Calculated properties

Formula	Symmetry	System	Theory	Remark	Result	expt.
Sr<sub>3</sub>Sc<sub>2</sub>O<sub>6</sub>	I4/mmm, no. 139	-	SevenNet-0 (machine-learned potential)	-	elastic modulus C<sub>44</sub> 46.80 GPa; isotropic Poisson ratio (VRH) 0.301; longitudinal sound velocity v<sub>l</sub> (polycrystalline) 6.153 km/s; v<sub>t</sub> (polycrystal) 3.281 km/s; Debye temperature derived from elastic moduli 437.9 K	-
RaSrSeTe	R3m	-	r2SCAN	-	enthalpy of formation -2.14 eV/atom	-
MnNiCu<sub>2</sub>	I-4m2, no. 119	-	PBEsol	-	min. optical phonon freq. at Γ (imag. as negative) 187.5 cm-1	-
Cu<sub>3</sub>Ag	I4/mmm, no. 139	-	PET-MAD-S 1.6 (machine-learned potential)	without LO-TO splitting	highest optical phonon frequency at Γ 217 cm-1	-
Li<sub>2</sub>TeIBr<sub>5</sub>	Cm, no. 8	+2% uniaxial strain parallel to [100]	rVV10	-	strain energy 1.139 meV/atom; uniaxial stress (tension positive) 0.621 GPa	-
Hg<sub>2</sub>Cd<sub>4</sub>SeTe<sub>5</sub>	P3m1, no. 156	-	PBEsol+D3(BJ)	-	theoretical VBM–CBM gap 0.00 eV	-
V<sub>2</sub>Al<sub>5</sub>Zn	Cmmm, no. 65	-	BLYP	doubtful: it includes the strain energy of another functional's geometry	enthalpy of formation -0.21 eV/atom	-
BCl<sub>3</sub>	P6<sub>3</sub>/m, no. 176	under 1 GPa pressure	vdW-DF3-opt2	-	min. optical phonon freq. at Γ (imag. as negative) 56.80 cm-1	-
Pt<sub>3</sub>Mg	Pm-3m, no. 221	-	HISS+SOC	without LO-TO splitting	highest optical phonon frequency at Γ 286 cm-1	-
InGaY4P6	Cm	-	MACE-MPA-0 (machine-learned potential)	-	atomic volume 26.4 Å3/atom	-
LaCdSi	P6<sub>3</sub>/mmc, no. 194	-	PET-OMat-S (machine-learned potential)	-	bulk modulus B 61 GPa	-
SnBrI3	P21	at 1 GPa	PET-OMAD-S+D3(BJ) (machine-learned potential)	-	atomic volume 35.2 Å3/atom	-
InS	Pnnm	-	r2SCAN+rVV10	-	atomic volume 23.7 Å3/atom	volume = 23.29 Å³/atom (diffraction)
Ta<sub>3</sub>Cr	P4/mmm, no. 123	-	SevenNet-l3i5 (machine-learned potential)	-	enthalpy of formation 0.03 eV/atom	-
BeCdSn<sub>2</sub>As<sub>4</sub>	I-4, no. 82	-	HSE06	-	enthalpy of formation -0.21 eV/atom	-
Nb<sub>2</sub>PtNi	Cmmm, no. 65	-	PBEsol+DMFT	-	largest long-lived d-shell local moment in the paramagnetic state 0.099 μB; maximum instantaneous local moment of a d shell 1.731 μB; quasiparticle mass renormalisation 1.203	-
BiNbO4	Cmc21	-1% biaxial strain in the (001) plane	PET-OMAD-S (machine-learned potential)	-	strain energy 1.969 meV/atom; ⟨σ<sub>∥</sub>⟩ (tension positive) -2.293 GPa	-
D019 Fe<sub>3</sub>Sn	P6<sub>3</sub>/mmc, no. 194	[11-20]–[0001] shear strain: +1.8%	SevenNet-0 (machine-learned potential)	-	strain energy 0.469 meV/atom; shearing stress (τ) 0.597 GPa	-
Y<sub>4</sub>AgAl<sub>3</sub>	Pmmm, no. 47	-	r2SCAN	-	near-Fermi-level density of states (DOS, window half-width ≈ 0.2 eV) 0.583 states/eV per atom	-
Hf<sub>2</sub>AgCu	P4/mmm, no. 123	-	r2SCAN	-	ρλ figure of merit for basal-plane transport 6.037 10⁻¹⁶ Ω m²; ρλ along the c-axis 11.42 10⁻¹⁶ Ω m²	-
hcp Cd	P6<sub>3</sub>/mmc, no. 194	under 6 GPa pressure	PBEsol	doubtful: the k-mesh, or the interpolation on it, may be too coarse	ρλ figure of merit for basal-plane transport 12.12 10⁻¹⁶ Ω m²; ρλ along the c-axis 7.520 10⁻¹⁶ Ω m²	-
LuAlSi	Cmcm	-	revTPSS	doubtful: it includes the strain energy of another functional's geometry	enthalpy of formation -0.76 eV/atom	-
cubic BP	-	-1% uniaxial strain parallel to [110]	r2SCAN	-	min. optical phonon freq. at Γ (imag. as negative) 819.0 cm-1; mean high-frequency relative permittivity 8.741; mean long-wavelength refractive index 2.957	unstrained BP (zinc-blende, F-43m): electronic permittivity = 8.2; unstrained BP (zincblende, F-43m): refractive index = 3.1 (visible range)
Hf4ZnSnN2	P-6m2	-	SevenNet-l3i5 (machine-learned potential)	-	enthalpy of formation -1.08 eV/atom	-